## Mg$_{12}$PSe$_{11}$ in R3m
r²SCAN+rVV10 results
max. atomic spin moment m$_s$: 0.457 μ_B

## LiTiSi$_2$O$_6$ pyroxene (001), 7.4 Å film
r2SCAN meta-GGA results
max. atomic spin moment m$_s$: 0.501 μ_B

## Pb$_2$As$_3$O$_6$Br in P2$_1$/m, $\mathrm{Sn_{As}}$ (site 1 of 3), 1 in 12
r2SCAN meta-GGA results
remark: doubtful: differences from other cells or methods may come from unequal k-meshes, smearings or other settings
max. atomic spin moment m$_s$: 0.133 μ_B

## Rb2ReBr6 in Fm-3m, (110) surface, 11.1 Å film
HISS results
remark: not the ground state
max. atomic spin moment m$_s$: 2.352 μ_B

## GdTiO3 in Pnma, (001) surface, 5.3 Å film
r2SCAN meta-GGA results
max. atomic spin moment m$_s$: 6.827 μ_B

## KGdTe$_2$ (10$\bar{1}$0) in R$\bar{3}$m, 7.7 Å film
HSE06 hybrid DFT results
max. atomic spin moment m$_s$: 7.084 μ_B

## CsH$_4$AlO$_2$F$_4$ in C2/c, $\mathrm{Al_{i}}^{0}$, 24-atom cell
DFT-LDA results
remark: doubtful: differences from other cells or methods may come from unequal k-meshes, smearings or other settings
max. atomic spin moment m$_s$: 0.209 μ_B

## CdCo2F6 in P-31m, (10-10) surface, 17.9 Å film
LDA+U results
max. atomic spin moment m$_s$: 2.757 μ_B

## Cs$_2$NiCl$_5$ in I4mm
Hartree-Fock results
max. atomic spin moment m$_s$: 1.743 μ_B

## Rb$_2$LiCrBr$_6$ (10$\bar{1}$0) in P$\bar{3}$m1, 6.3 Å film
r²SCAN+rVV10 results
max. atomic spin moment m$_s$: 2.948 μ_B

## rhombohedral HoOF
r2SCAN meta-GGA results
max. atomic spin moment m$_s$: 3.900 μ_B

## EuMo6Se8 in R-3
HSE03 results
max. atomic spin moment m$_s$: 6.897 μ_B

## VBiO3 in Pnma, (100) surface, 11.2 Å film
HSE06 hybrid DFT results
max. atomic spin moment m$_s$: 1.625 μ_B

## BaGd$_2$PdO$_5$ in P4/mbm
HSE06 hybrid DFT results
max. atomic spin moment m$_s$: 6.918 μ_B

## Cs4KLiFe2F12 in R-3m
r²SCAN+rVV10 results
max. atomic spin moment m$_s$: 4.142 μ_B

## Sr2OBr2 in Ibam, P substituting for O, 1 in 6
DFT (PBEsol) results
remark: doubtful: differences from other cells or methods may come from unequal k-meshes, smearings or other settings
max. atomic spin moment m$_s$: 0.609 μ_B

## Rb2CrH5 in P4/mmm
rev-vdW-DF2 results
remark: not the ground state
max. atomic spin moment m$_s$: 2.881 μ_B

## olivine-type CoPO$_4$
r2SCAN meta-GGA results
remark: not the ground state
max. atomic spin moment m$_s$: 3.027 μ_B
observed: ordered moment = 3.1 μB (for Co, neutron powder diffraction)

## Gd$_2$SCl$_4$ (001) in C2/c, 10.3 Å film
HSE06 hybrid DFT results
max. atomic spin moment m$_s$: 7.006 μ_B

## Fr4ClBr3 in Pm-3m, Se substituting for Br, 1 in 12
HSE06 hybrid DFT results
remark: doubtful
max. atomic spin moment m$_s$: 0.869 μ_B

## scheelite-type SrMoO$_4$, $\mathrm{H_{O}}$, 6.25% H
DFT (PBEsol) results
remark: doubtful: differences from other cells or methods may come from unequal k-meshes, smearings or other settings
max. atomic spin moment m$_s$: 0.416 μ_B

## RbGeSbBr$_6$ in P312, $\mathrm{Li_{i}}^{0}$, 27-atom cell
MS1 results
remark: doubtful: the cell's symmetry or starting geometry may have kept it from a lower structure
max. atomic spin moment m$_s$: 0.301 μ_B

## NiCr2S4 in C2/m
r2SCAN meta-GGA results
max. atomic spin moment m$_s$: 2.945 μ_B
observed: ordered moment = 1.57 μB (for Cr, 1.8 K, powder neutron diffraction)

## elpasolite Rb$_2$NaNiF$_6$ (110), 5.9 Å film
HSE06 hybrid DFT results
max. atomic spin moment m$_s$: 0.886 μ_B